Computed values

## AgAs$_{2}$BaRh (#119), -1.5% biaxial strain in the (001) plane
SCAN results
calculated electronic band gap: 0.00 eV

## cubic perovskite O$_{3}$PbSn (#221), at 4 GPa, started as Pm-3m
PBEsol results
calculated electronic band gap: 1.72 eV
measured: O3PbSn (Fd-3m) at ambient pressure: band gap = 2.8 eV (powder, UV-vis diffuse reflectance)

## HfZr5N6 (C2/m), +1% uniaxial strain along [010]
PBEsol results
calculated electronic band gap: 0.00 eV

## N$_{3}$NbWZr (#107)
HSE06 results
calculated electronic band gap: 0.00 eV

## Ag$_{2}$In$_{2}$Sn (#8), -1% biaxial strain in the (100) plane
PBEsol results
calculated electronic band gap: 0.00 eV

## α-O$_{3}$W (#129)
PBEsol results
calculated electronic band gap: 0.50 eV
measured: O3W (P21/c): band gap = 2.7 eV

## MgZnO2 (C2/m), -3.6% uniaxial strain along [100]
PBEsol results
calculated electronic band gap: 2.22 eV
measured: Mg0.5Zn0.5O (alloy): band gap = 4.5 eV (film)

## GeSiO4 (Cmmm), +1% biaxial strain in the (001) plane
GW (G0W0@PBEsol) results
calculated electronic band gap: 5.40 eV

## MoReS2Se2 (P3m1), at 1.5 GPa
PBE results
calculated electronic band gap: 0.00 eV

## Al$_{2}$N$_{5}$Sc$_{3}$ (#12)
LDA results
calculated electronic band gap: 0.44 eV

## cubic SrTiO3 (Pm-3m), +1.6% biaxial strain in the (001) plane, other dimensions held
PBE0 results
calculated electronic band gap: 3.98 eV
measured: unstrained SrTiO3 (cubic perovskite, Pm-3m): band gap = 3.25 eV

## MgO$_{4}$Zn$_{3}$ (#156), +2% uniaxial strain along [0001]
HSE06@PBE results
calculated electronic band gap: 2.93 eV
measured: Mg0.25Zn0.75O (alloy, wurtzite, P63mc): band gap = 3.8 eV (film, 300 K, optical absorption)

## InGaPAs (P-4m2)
rev-vdW-DF2 results
remark: doubtful: the gap is so narrow that the bands may be crossed or inverted
calculated electronic band gap: 0.05 eV

## W2Mo2S3Se5 (Pm)
optB88-vdW results
calculated electronic band gap: 0.73 eV

## GdO$_{3}$Y (#156)
PBEsol results
calculated electronic band gap: 3.32 eV

## AlLa$_{2}$O$_{6}$Sc (#123)
HSE03 results
calculated electronic band gap: 4.07 eV